First-principles data

formula	space group	case	method	average volume per atom [Å^3/atom]	experiment
cubic TiMg	#221	-	EAM (force field)	19.6	-
rhombohedral Pb2SnHfO6	#160	-	MACE-MPA-0 (machine-learned potential)	14.5	-
In4PO4I	C2/m	+1% uniaxial strain along [100]	DFT-PBEsol	18.9	-
HfSiC2	P3m1	-	DFT (LDA)	12.7	-
orthorhombic Ag4Bi	#68	-	MACE-MPA-0 (machine-learned potential)	22.1	-
18H-silicon carbide	-	-	DFT (LDA)	10.1	SiC (27-layer polytype, R3m): volume = 10.34 Å³/atom (diffraction)
monoclinic MgCd2ZnO4	#6	+3.6% (001) biaxial strain	MACE-MPA-0 (machine-learned potential)	14.9	-
GeSi9	I-4	-	DFT-PBE	20.7	-
Sn3Ge4C	P3m1	-1.5% biaxial strain in the (10-10) plane	DFT (LDA)	22.2	-
tetragonal LaIrSi3	#107	-3% (001) biaxial strain	PET-OMat-S (machine-learned potential)	17.6	unstrained LaIrSi3 (I4mm): volume = 17.99 Å³/atom (diffraction)
tetragonal ZrTiN2	#123	+3% [001] uniaxial strain	PET-MAD-S 1.6 (machine-learned potential)	11.2	-
cubic TaZn2	#227	-	DFT-PBE	14.9	-
hexagonal Ta5C6	#193	-	DFT-PBEsol	11.7	-
tetragonal Ba2SnTiO6	#123	+1% [100] uniaxial strain	DFT-PBEsol	13.5	-
W3MoS8	Imm2	+1% biaxial strain in the (010) plane	GFN1-xTB (tight binding)	17.4	-
monoclinic Ta3NbC4	#12	+3% (001) biaxial strain	DFT-PBEsol	11.5	-